Calculated properties

B2 IrAl, -0.5% (001) biaxial strain | DFT (r2SCAN) | volume: 13.3 Å³/atom
wurtzite SiGe (P63mc), +1.2% biaxial strain in the (0001) plane | SevenNet-l3i5 (machine-learned potential) | volume: 22.3 Å³/atom
B2 RuAl (Pm-3m) | DFT (PBE) | volume: 13.5 Å³/atom; vs measured: volume = 13.39 Å³/atom (diffraction)
zinc-blende BP (F-43m), -1% uniaxial strain along [111] | SevenNet-l3i5+D3(BJ) (machine-learned potential) | volume: 11.3 Å³/atom; vs measured: unstrained BP (F-43m): volume = 11.77 Å³/atom (diffraction)
cubic KTaO3, +1.2% (001) biaxial strain | DFT (PBEsol) | volume: 13.0 Å³/atom; vs measured: unstrained KTaO3 (Pm-3m): volume = 12.69 Å³/atom (298 K, diffraction)
Re (Fm-3m) | MS2 | volume: 14.5 Å³/atom; vs measured: Re (P63/mmc): volume = 14.71 Å³/atom (diffraction)
B4AsN3 (P-43m) | revPBE | volume: 7.9 Å³/atom
WVC (I-4m2) | DFT (LDA) | volume: 11.4 Å³/atom
BeSO4 (I-4) | SCAN | volume: 11.5 Å³/atom; vs measured: volume = 11.59 Å³/atom (diffraction)
LaIn3 (Pm-3m) | rev-vdW-DF2 | volume: 27.0 Å³/atom
LiPN2 (I-42d), +1% uniaxial strain along [100] | MACE-MPA-0 (machine-learned potential) | volume: 9.6 Å³/atom; vs measured: unstrained LiPN2 (I-42d): volume = 9.31 Å³/atom (diffraction)
CdHgSe2 (P-4m2) | PET-OMAD-S (machine-learned potential) | volume: 28.5 Å³/atom